Calculations on Ta2Ti5 in I4/mmm with hybrid DFT (HSE06) yield a calculated energy band gap of 0.0 eV.
Calculations on L12 ZrAl3 in Pm-3m with r²SCAN+rVV10 yield a N(E) within ~0.2 eV of EF of 0.433 states/eV per atom and a mean carrier speed at the Fermi energy of 7.523 10⁵ m/s.
Calculations on Ga2As2STe5 in R3m with BEEF-vdW yield a ΔEf of -0.1 eV/atom.
With DFT (PBEsol), we obtain for Mo5NbRh2 in P-4m2 an atomic volume of 15 A^3/atom.
With DFT (r2SCAN), we obtain for Sr2ZnAsBi in P21/m (with the lattice vectors of Sr2ZnPBi) a mean nearest-neighbour distance of 2.682 angstrom and a d_avg (As site to first-shell neighbours) of 2.332 angstrom.
With DFT (PBEsol), we obtain for ZrTiFe2 in P4/mmm a ΔEf of -0.3 eV/atom.
Calculations on La2Ni8SiGe in Immm with DFT (PBEsol) (remark: without LO-TO splitting) yield a highest Γ-point phonon frequency of 358 cm-1.
With hybrid DFT (HSE06), we obtain for Ti4ZnCoN2 in Amm2 an atomic volume of 12 A^3/atom.
With DFT (PBEsol), we obtain for SrRhGa in P4/nmm (+1.5% biaxial strain in the (001) plane) a min. optical phonon freq. at Γ (imag. as negative) of 92.94 cm-1.
Calculations on Mo2Ru in I4/mmm (with the lattice vectors of Ta2Ru) with DFT (r2SCAN) yield a N(E) within ~0.2 eV of EF of 1.219 states/eV per atom and a mean carrier speed at the Fermi energy of 4.049 10⁵ m/s.
With DFT (PBEsol), we obtain for Zr2GaBi3 in P-4m2 a min. optical phonon freq. at Γ (imag. as negative) of 63.42 cm-1.
Calculations on LuCoPO in P4/nmm (biaxially strained by -0.75% in the (001) plane) with rMS-RPBEl yield a N(E) within ~0.2 eV of EF of 0.232 states/eV per atom, a spin polarisation near the Fermi level of 37.90 % and a highest spin moment of any atom of 0.481 μ_B.
With GW (G₀W₀@r²SCAN), we obtain for Pb7SnSe8 in Fm-3m a calculated minimum direct band gap of 0.170 eV.
With DFT (r2SCAN), we obtain for YTiIrZn in F-43m a crystal density of 9.089 g/cc, a mean nearest-neighbour distance of 2.860 angstrom, a lattice parameter a of 6.605 angstrom and a mean distance d_avg of the 8 nearest atoms from the Ti site of 2.860 angstrom.
Calculations on HfZr2Se3Te3 in P3m1 with DFT (LDA) (remark: doubtful: it includes the strain energy of another functional's geometry) yield a ΔEf of -1.1 eV/atom.
Calculations on GaVO4 in I-4 with DFT (PBEsol) yield a static εr of 6.
Calculations on BaRu2Sb2 in I4/mmm with MS-PBEl yield an atomic volume of 24 A^3/atom.
Calculations on V3Mo2Rh in P4/mmm with DFT (LDA) yield a N(E) within ~0.2 eV of EF of 0.859 states/eV per atom.
With DFT (r2SCAN), we obtain for BeGeSb2 in I-42d a ΔEf of 0.0 eV/atom.
Calculations on GaB2NP2 in P3m1 with BLYP yield a harmonic mean of the directional hole effective masses of 0.380 m_e.
Calculations on CsI in P63/mmc with DFT (PBEsol) (remark: without LO-TO splitting) yield a highest Γ-point phonon frequency of 68 cm-1. Experimentally, CsI (Pm-3m) has a highest zone-centre phonon of 63.7 cm⁻¹ (give or take 1.7).
Calculations on Hf2Cu3Ga in R-3m with DFT (LDA) (remark: doubtful: it includes the strain energy of another functional's geometry) yield a ΔEf of -0.2 eV/atom.
With DFT (LDA), we obtain for Na4Be4AsP3 in I4mm (at 6 GPa) a calculated minimum direct band gap of 1.488 eV.
Calculations on ordered ZnS0.8Te0.2 in R3m with GW (G₀W₀@r²SCAN) yield a calculated energy band gap of 1.5 eV.